DFT results

[revTPSS] PbAg2Se2 (space group P-3m1, #164): volume = 24.2 Å³/atom
[DFT-LDA] BaSi6N8O (space group Imm2, #44): volume = 11.7 Å³/atom
[AM05] Cs2MgH4 (space group I4/mmm, #139), [100] axis strained uniaxially by -0.8%: volume = 19.8 Å³/atom; vs expt.: unstrained Cs2MgH4 (Pnma): volume 23.59 Å³/atom (diffraction)
[HSE] CeSnO4 (space group P4/nmm), 2 + 2 superlattice: volume = 12.0 Å³/atom
[MS-B86bl] ZrFeRhGa (space group F-43m, #216), external pressure of 12 GPa: volume = 13.8 Å³/atom
[SOGGA] Y2NiZn (space group Fm-3m, #225): volume = 20.0 Å³/atom
[r²SCAN] CaCu2SiP (space group I4mm, #107): volume = 15.7 Å³/atom
[GGA-PBEsol] KMg2BO3Cl2 (space group R32, #155): volume = 21.3 Å³/atom
[HSE] La6AsP3Se2 (space group C2, #5): volume = 28.0 Å³/atom
[r²SCAN+SOC] LaYH4 (space group P4/nmm), 2 + 2 superlattice: volume = 13.4 Å³/atom
[GGA-PBEsol] YTi2N3 (space group I4/mmm): volume = 11.0 Å³/atom
[r²SCAN] ZnTe (space group F-43m, #216): volume = 28.6 Å³/atom; vs expt.: volume 28.22 Å³/atom (diffraction)
[HSE] CrPdNi4 (space group F-43m, #216) (remark: not the ground state): volume = 12.6 Å³/atom
[PET-OMat-S (machine-learned potential)] KNbO3 (space group R-3, #148): volume = 16.0 Å³/atom; vs expt.: KNbO3 (P4mm): volume 12.98 Å³/atom (diffraction)
[PET-OMAD-S (machine-learned potential)] AlB3N4 (space group P-4m2, #115), external pressure of 6 GPa: volume = 6.8 Å³/atom
[r²SCAN+D3(BJ)] In5GaAs6 (space group C222): volume = 27.1 Å³/atom
[TM] ScZr4 (space group I4/m, #87): volume = 23.0 Å³/atom
[r²SCAN+rVV10] Ra2TeF2 (space group I4/mmm, #139): volume = 28.6 Å³/atom
[HSE06+D3(BJ)] HfZr2Se3Te3 (space group P3m1, #156): volume = 25.7 Å³/atom
[GGA-PBEsol] ZrS (space group Cmcm, #63): volume = 17.1 Å³/atom; vs expt.: ZrS (P4/nmm): volume 19.88 Å³/atom (diffraction)
[r²SCAN+SOC] CdZrN2 (space group R-3m, #166): volume = 12.9 Å³/atom
[PET-OMAD-S (machine-learned potential)] Ga2PN (space group P4/mmm, #123): volume = 13.2 Å³/atom
[revTPSS] YAg2Ga2 (space group I4/mmm, #139): volume = 19.1 Å³/atom
[r²SCAN+D3(BJ)] Mg3NbSbO8 (space group R3m): volume = 11.8 Å³/atom
[GGA-PBEsol] In2Al3As5 (space group I-4m2, #119), external pressure of 2 GPa: volume = 24.1 Å³/atom
[PET-OMAD-S (machine-learned potential)] Cd2HgTe3 (space group P3m1, #156): volume = 34.4 Å³/atom
[HSE] Ag4Sn2Se3STe2 (space group P1, #1): volume = 29.4 Å³/atom
[GGA-PBEsol] Ir2Pt (space group Immm, #71): volume = 14.4 Å³/atom
[GGA-PBEsol] Al2PAs (space group Pmc21), at 2 GPa: volume = 21.2 Å³/atom
[GGA-PBEsol] Ag3Cu (space group I4/mmm): volume = 15.4 Å³/atom
[r²SCAN] MgZnSn2As4 (space group I-4, #82): volume = 26.5 Å³/atom
[GGA-PBEsol] In4AsSb3 (space group P-4m2): volume = 33.0 Å³/atom